{"compound": "VAlCs2Te4", "space_group": "C2", "method": "optPBE-vdW", "maximum local spin moment [μ_B]": 1.916, "ΔE_mix vs. C2/c CsVTe2 and C2/c CsAlTe2 [meV per atom]": 23.40}
{"compound": "MgCr2O5", "space_group": "Cmcm", "system": "on the lattice of MgV2O5", "method": "HISS", "maximum local spin moment [μ_B]": 1.869}
{"compound": "Ni2Ge3O8", "space_group": "C2/m", "method": "HSE", "maximum local spin moment [μ_B]": 1.740}
{"compound": "Sr2Mn2OTe2F2", "space_group": "I4/mmm", "system": "-1.5% uniaxial strain along [110]", "method": "PBEsol+SOC", "maximum local spin moment [μ_B]": 4.124, "maximum absolute site-resolved orbital moment m_orb [μ_B]": 0.002}
{"compound": "Cu6SiO8", "space_group": "F-43m", "method": "SCAN", "maximum local spin moment [μ_B]": 0.599}
{"compound": "Fr2Mn2BrCl5", "space_group": "Amm2", "system": "+1.6% uniaxial strain along [100]", "method": "MVS", "remark": "not the ground state", "maximum local spin moment [μ_B]": 4.547}
{"compound": "Rb2MoCl4Br2", "space_group": "I4/mmm", "system": "on the lattice of Cs2MoCl4Br2", "method": "HISS", "maximum local spin moment [μ_B]": 1.558}
{"compound": "MnLaSbO6", "space_group": "P312", "system": "biaxially strained by -3% in the (10-10) plane", "method": "PBEsol+SOC", "maximum local spin moment [μ_B]": 2.673, "maximum absolute site-resolved orbital moment m_orb [μ_B]": 0.022}
{"compound": "HgMn2Mg3Te6", "space_group": "P3m1", "method": "PBEsol+SOC", "remark": "not the ground state", "maximum local spin moment [μ_B]": 4.317, "maximum absolute site-resolved orbital moment m_orb [μ_B]": 0.023}
{"compound": "SnCoNa2I6", "space_group": "R3", "method": "r²SCAN", "maximum local spin moment [μ_B]": 2.552}
{"compound": "NiWO4", "space_group": "P2/c", "system": "-2% biaxial strain in the (001) plane", "measured": "NiWO4 (P2/c): ordered moment = 2.25 μB (for Ni, by neutron diffraction, on a single crystal)", "method": "HSE", "remark": "not the ground state", "maximum local spin moment [μ_B]": 1.746, "total energy per atom referenced to zero strain [meV per atom]": 8.433, "average in-plane normal stress (+ tensile, − compressive) [GPa]": -6.427}
{"compound": "Pb2CoI6", "space_group": "C2/m", "method": "HISS", "maximum local spin moment [μ_B]": 2.733}
{"compound": "ZnCoSr2O2Se2", "space_group": "P3m1", "system": "uniaxial [11-20] strain of -0.5%", "method": "r²SCAN+rVV10", "remark": "not the ground state", "maximum local spin moment [μ_B]": 2.329, "total energy per atom referenced to zero strain [meV per atom]": 0.133, "uniaxial stress (tension positive) [GPa]": -0.426}
{"compound": "VMgO3", "space_group": "Cmcm", "system": "biaxially strained by +1.6% in the (100) plane", "method": "mTASK", "maximum local spin moment [μ_B]": 1.153}
{"compound": "γ′-Co4N", "measured": "Co4N (Pm-3m): ordered moment = 1.48 μB (film, for Co, 300 K, XMCD)", "method": "HSE", "maximum local spin moment [μ_B]": 1.876}
{"compound": "NiZrF6", "space_group": "Fm-3m", "system": "-1.5% biaxial strain in the (001) plane", "method": "BLYP+U+SOC", "maximum local spin moment [μ_B]": 1.858, "maximum absolute site-resolved orbital moment m_orb [μ_B]": 0.165}
{"compound": "WMnBaO6", "space_group": "P312", "method": "HSEsol", "maximum local spin moment [μ_B]": 2.941}
{"compound": "Ni2GeO4", "space_group": "Fd-3m", "system": "biaxially strained by +1% in the (001) plane", "measured": "unstrained Ni2GeO4 (cubic, Fd-3m): ordered moment = 2.2 μB (for Ni, 4.2 K)", "method": "PBEsol0", "maximum local spin moment [μ_B]": 1.726, "total energy per atom referenced to zero strain [meV per atom]": 2.039, "average in-plane normal stress (+ tensile, − compressive) [GPa]": 3.335}
{"compound": "VH4O2Br2", "space_group": "C2/m", "method": "LDA", "remark": "not the ground state", "maximum local spin moment [μ_B]": 3.068}
{"compound": "CuFeC5N6O", "space_group": "I4mm", "system": "biaxially strained by -1.2% in the (001) plane", "method": "r²SCAN", "maximum local spin moment [μ_B]": 0.723, "total energy per atom referenced to zero strain [meV per atom]": 3.259, "average in-plane normal stress (+ tensile, − compressive) [GPa]": -2.291}
{"compound": "NiS2", "space_group": "Pa-3", "system": "using the AgS2 cell parameters", "measured": "unstrained NiS2 (pyrite, Pa-3): ordered moment = 1.2 μB (for Ni, antiferromagnetic moment)", "method": "HSE", "maximum local spin moment [μ_B]": 1.626}
{"compound": "CdCo3N", "space_group": "Pm-3m", "method": "M06-SX", "maximum local spin moment [μ_B]": 1.459}
{"compound": "LiSrCuClF5", "space_group": "P1", "method": "HISS", "maximum local spin moment [μ_B]": 1.266, "ΔE_mix vs. P312 LiSrCuF6 and P312 LiSrCuCl6 [meV per atom]": 11.16}
{"compound": "VWTe4", "space_group": "R3m", "method": "HSE", "maximum local spin moment [μ_B]": 1.487}
{"compound": "MoNa2F5", "space_group": "P4/mmm", "method": "WC", "remark": "not the ground state", "maximum local spin moment [μ_B]": 1.889}
{"compound": "Ga2FeTe4", "space_group": "P-42m", "method": "HISS", "remark": "not the ground state", "maximum local spin moment [μ_B]": 3.670}
{"compound": "NbMoSeTe3", "space_group": "P3m1", "method": "optB88-vdW", "remark": "doubtful: a missing or small moment may come from starting with too little spin, or none", "maximum local spin moment [μ_B]": 0.029}
{"compound": "VScO2Cl2", "space_group": "Pmm2", "method": "MS1", "maximum local spin moment [μ_B]": 1.862}
{"compound": "M'-TaGdO4", "method": "PBEsol+SOC", "maximum local spin moment [μ_B]": 6.742, "maximum absolute site-resolved orbital moment m_orb [μ_B]": 0.015}
{"compound": "FeZnSn2O6", "space_group": "R3", "method": "TASK", "maximum local spin moment [μ_B]": 3.837}
{"compound": "alpha-O", "system": "under 1.5 GPa pressure", "method": "sX-LDA", "maximum local spin moment [μ_B]": 0.888}
{"compound": "RuLu2LiO6", "space_group": "P2_1/c", "method": "GGA-PBEsol", "maximum local spin moment [μ_B]": 1.892}